Computed values

LuPtP (P-6m2), (11-20) surface, 8.1 Å film / HSE12s+SOC / theoretical band gap 0.00 eV
SrScIn, (100) film, about 7 Å thick (on the ordered crystal's own axes), with Sn for the outermost In / LDA / density of states within about 0.2 eV of the Fermi level 1.098 states/eV per atom
Cd4TeS2Se (Cm, #8) / WC (remark: doubtful: the gap is so narrow that the bands may be inverted) / mean electron mass 0.06 m_e
Ba2CuZn (P63/mmc, #194), (10-11) slab, 11.2 Å slab / GGA-PBEsol / work function 2.31 eV
Ti4InN (P21/m), Cd substituting for In, 1 in 4 / GGA-PBEsol / density of states within about 0.4 eV of the Fermi level 0.876 states/eV per atom
Zr4CoPd (P4/mcc, #124), neutral Co on the Pd site, 24-atom host supercell, chemical potentials taken from the elemental phases / HSE06 (remark: doubtful: it includes the strain energy of another functional's geometry) / defect formation energy 1.85 eV
CdZn5S3Se3 (Cm, #8), neutral S on the Se site (site 3 of 3), 36-atom host supercell, chemical potentials taken from the elemental phases / r²SCAN / defect formation energy -0.24 eV
Mn3Fe5 (R-3m, #166), (11-20) slab, 3.6 Å slab / r²SCAN (remark: not the ground state; doubtful) / work function 4.44 eV
MgCd3SeTe3 (R3m, #160), neutral Se on the Te site (site 1 of 3), 32-atom simulation cell / r²SCAN / mean outward shift of the defect site's first shell of neighbours -0.131 Å / largest shift of a host atom 0.166 Å
Y3Ag2PdSi2Ge (Amm2) / PET-OMat-S (machine-learned potential) / energy of formation -0.74 eV/atom
InAlPSb (R3m), (11-20) surface, 10.5 Å film / HSEsol+SOC / theoretical band gap 0.92 eV
delta-VN / r²SCAN / volume 8.7 Å³/atom; vs lab value: volume 8.77 Å³/atom (diffraction)
ScZr2Zn6 (P6/mmm, #191) / r2SCAN+rVV10 / volume 16.9 Å³/atom
MnCo4 (I4/m, #87), (110) slab, 3.9 Å slab / GGA-PBEsol / net moment 1.97 μB/atom
Zn4SiGe3O12 (Cm) / MACE-MPA-0 (machine-learned potential) (remark: doubtful: it relaxed to a cell whose proportions differ from the given one's by over 8%) / highest zone-centre vibration of the computed cell 960.5 cm⁻¹ / energy of mixing from ZnSiO3 and ZnGeO3 in the Ibam structure 3.929 meV/atom
AgCl (R3m, #160), Se substituting for Cl (site 2 of 4), 1 out of 16 / GGA-PBEsol (remark: doubtful: the moment doesn't fit the electron count, so bands are partly filled on this k-mesh) / theoretical widest gap near the Fermi level 0.755 eV / theoretical gap between filled and empty levels 0.000 eV; vs lab value: undoped AgCl (Fm-3m): band gap 3.2 eV (indirect)